Calculated properties

We ran DFT (LDA) on HfCu4Zn in F-43m (-1.5% [110] uniaxial strain) and found that its near-Fermi-level density of states (DOS, window half-width ≈ 0.2 eV) is 0.196 states/eV per atom.

When Pb2RuTaO6 in P4/mmm (ε_biax = +2% in the (110) plane, all other strains zero) is calculated with OFR2, the net magnetization is 0.10 μ_B/atom.

We ran DFT (PBEsol) on yttrium fluoride in Pmmn and found that its volumetric mass density is 5.272 g/cc, its mean nearest-neighbour (NN) spacing is 2.311 Å, its unit-cell parameter a is 3.680 Å, its length of lattice vector b is 4.830 Å, its lattice parameter c is 5.172 Å and its average Y-site bond length (10 nearest neighbors) is 2.388 Å. Measurements on YF3 (Pnma) find a density of 5.069 g/cm³.

When Zr5Ni4Al in P4/m (-1.6% uniaxial strain along [110]) is calculated with MACE-MPA-0 (machine-learned potential), the total energy per atom referenced to zero strain is 1.139 meV per atom and the σ_uniaxial (tensile > 0) is -1.309 GPa.

We ran hybrid DFT (HSE06) on Cu2CdGeTe4 in I-42m (+4.5% shear strain between [110] and [001]) and found that its calculated direct band gap is 0.641 eV, its total energy per atom referenced to zero strain is 5.091 meV per atom and its shear stress τ is 1.428 GPa.

We ran vdW-DF3-opt2 on ScGeTe4 in Cmc2_1 (under 1.5 GPa) and found that its volume per atom is 27.7 Å³ per atom.

We ran r2SCANh on LiH3O2 in C2/m ((001) plane strained biaxially by +1.5%) and found that its calculated direct band gap is 6.639 eV.

When Y3Ga3Zn2N2 in R-3m is calculated with DFT (r2SCAN), the formation enthalpy is -0.47 eV/atom.

When Sb2STe2 in P2/m is calculated with PET-MAD-S 1.6+D3(BJ) (machine-learned potential), the volume per atom is 30.0 Å³ per atom.

When BaRhBiO6 in P-31c is calculated with DFT (PBEsol), the volume per atom is 16.0 Å³ per atom.

We ran DFT (PBEsol) on Mg3La4Sn in R-3m and found that its formation enthalpy is -0.29 eV/atom.

We ran DFT (PBEsol) on MgLa2CoO6 in R-3 (+0.8% [0001] uniaxial strain) and found that its net magnetization is 0.10 μ_B/atom.

When AuCuFe2O4 in P-6m2 (on the lattice of AgCuFe2O4) is calculated with DFT (r2SCAN) (remark: doubtful: a control may not isolate what it is meant to, or may not be quite as described), the near-Fermi-level density of states (DOS, window half-width ≈ 0.2 eV) is 0.281 states/eV per atom, the spin polarisation near the Fermi level is -47.75 % and the maximum atom-resolved spin moment is 4.054 μ_B.

We ran r2SCAN+rVV10 on Ta5VPtSb in Pmm2 and found that its near-Fermi-level density of states (DOS, window half-width ≈ 0.2 eV) is 0.907 states/eV per atom, its spin polarisation near the Fermi level is 10.65 % and its maximum atom-resolved spin moment is 1.297 μ_B.

When PbCa2NP in P4/mmm is calculated with SevenNet-l3i5 (machine-learned potential), the C44 is 16.48 GPa, the Poisson's ratio from the Hill-averaged bulk and shear moduli is 0.287, the longitudinal sound speed in the polycrystalline material is 4.318 km s⁻¹, the polycrystalline transverse sound velocity is 2.362 km s⁻¹ and the θD from the mean sound velocity is 279.8 K.

When CuReO4 in I41cd is calculated with DFT (PBEsol), the volume per atom is 14.8 Å³ per atom.

We ran hybrid DFT (HSE06) on CaMoS4 in I4_1/a and found that its conduction-band effective mass is 0.77 mₑ.

When orthorhombic barium disilicide in Pnma (under 8 GPa) is calculated with AM05, the calculated direct band gap is 0.572 eV. In experiments on BaSi2 (Pnma), the smallest direct gap is 1.39 eV (film, 500 nm, 295 K, direct absorption edge from photocurrent spectrum).

We ran SevenNet-l3i5 (machine-learned potential) on chalcopyrite CuBSe2 and found that its formation enthalpy is -0.12 eV/atom.

When C12H16Cl2AuN4O2 in P-1 is calculated with MACE-MPA-0 (machine-learned potential) (remark: doubtful: it includes the strain energy of another functional's geometry), the formation enthalpy is -0.26 eV/atom.

We ran MS2 on C4H3Cl2NS in P2_1/c (under 6 GPa) and found that its calculated band gap is 2.91 eV.

We ran hybrid DFT (HSE06) on WCr10 in C2/m (-0.5% biaxial strain in the (010) plane) and found that its near-Fermi-level density of states (DOS, window half-width ≈ 0.4 eV) is 0.437 states/eV per atom, its total energy per atom referenced to zero strain is 1.118 meV per atom and its average in-plane stress (σxx + σyy)/2 (tensile > 0) is -3.252 GPa.

When HfV3C3Si in R3m is calculated with DFT (PBEsol), the formation enthalpy is -0.58 eV/atom.

We ran DFT (r2SCAN) on Mn3FeCo2Ni6 in Pmm2 ((001) plane strained biaxially by -1%) (remark: doubtful: it relaxed to a cell whose proportions differ from the given one's by over 8%) and found that its volume per atom is 11.4 Å³ per atom.

When MnFe2Pt2Ni5 in P4/mmm is calculated with DFT (PBEsol), the volume per atom is 11.9 Å³ per atom.

When SnGe2SiSe8 in P-4 (-0.5% biaxial strain in the (100) plane) is calculated with HSE12, the calculated band gap is 3.02 eV.

We ran MACE-MPA-0 (machine-learned potential) on W2Co8NiGa in P3m1 (remark: without LO-TO splitting) and found that its highest-frequency Γ mode without LO–TO splitting is 345 cm^-1.

When Ni5MgAs in P4/mmm is calculated with DFT (r2SCAN), the power reflection coefficient at 589 nm is 64.42 %, the index of refraction n for 589 nm light is 2.304, the imaginary part of the refractive index at 589 nm is 3.871, the index of refraction n for 193 nm light is 1.358 and the imaginary part of the refractive index at 193 nm is 1.824.

When CoAgCu6 in P2/m is calculated with hybrid DFT (HSE06), the formation enthalpy is 0.07 eV/atom.

We ran DFT (PBEsol) on NaCdI3 in R-3 (remark: doubtful) and found that its direction-averaged hole mass mh (harmonic mean) is 0.959 mₑ.

We ran r2SCAN+rVV10 on palladium(II) selenide in P6_3/mmc and found that its formation enthalpy is -0.31 eV/atom.

When V2O in P-3m1 is calculated with vdW-DF-cx (remark: doubtful: the cell is unstable against strain in DFT), the C11 is 336.0 GPa, the C12 is 237.0 GPa, the C13 is 167.3 GPa, the C33 is 465.7 GPa and the C44 is -322.3 GPa.